DFT results

With HSE, we obtain for tetragonal LiZn2GaSe4 [I-42m] a lattice constant a of 5.760 angstrom, a c lattice constant of 11.18 angstrom, a volumetric mass density of 4.685 g cm⁻³ and a mean NN distance of 2.444 angstrom. With r²SCAN, we obtain for tetragonal YNi2Si2 [I4/mmm] a volume of 14.8 Å3/atom. When YNi2Si2 (I4/mmm) is measured, the volume is 14.97 Å³/atom (diffraction). Calculations on tetragonal Ba2CaAu [P4/mmm] with HSE yield an electronic density of states near the Fermi level (within about 0.2 eV) of 0.994 states/eV per atom, a ⟨v_F⟩ of 3.113 10⁵ m/s, a shear modulus (VRH average) of 10.18 GPa, a modulus of elasticity (Hill average) of 25.83 GPa, an elastic stiffness c11 of 38.14 GPa and an elastic stiffness c12 of 7.60 GPa. With EAM (force field), we obtain for tetragonal WCuAl4 [I4/mmm] a volume of 20.6 Å3/atom. Calculations on orthorhombic PtCuAsS2 [Cmc2_1] with HSE (remark: doubtful: it includes the strain energy of another functional's geometry) yield an E_form of -0.49 eV per atom. Calculations on NaIrS2 [R-3m] with r2SCAN+D3(BJ)-ATM yield an E_form of -0.93 eV per atom. Calculations on BaAuP [P63/mmc] with WC yield a volume of 25.0 Å3/atom. With HSE, we obtain for Zn3Al [Pm-3m] a volume of 15.7 Å3/atom. Calculations on monoclinic Ta2W2Cu [C2/m] with HSE03+SOC yield a volume of 16.2 Å3/atom. With HSE, we obtain for BaLuAgSe3 [Cmcm] a volumetric mass density of 6.823 g cm⁻³, a mean NN distance of 2.760 angstrom, a lattice constant a of 4.237 angstrom, a b of 14.18 angstrom, a c lattice constant of 10.65 angstrom and an average Lu-site bond length (6 nearest neighbors) of 2.887 angstrom. Calculations on orthorhombic Nb5In3 [Cmmm] with GGA-PBEsol yield a bulk modulus K of 152 GPa. Calculations on cubic In3Pb [Pm-3m] with BEEF-vdW yield a v_L (polycrystal) of 2.309 km s⁻¹, a transverse wave speed c_T in a polycrystalline solid of 0.994 km s⁻¹ and a Debye temperature (elastic) of 107.6 K.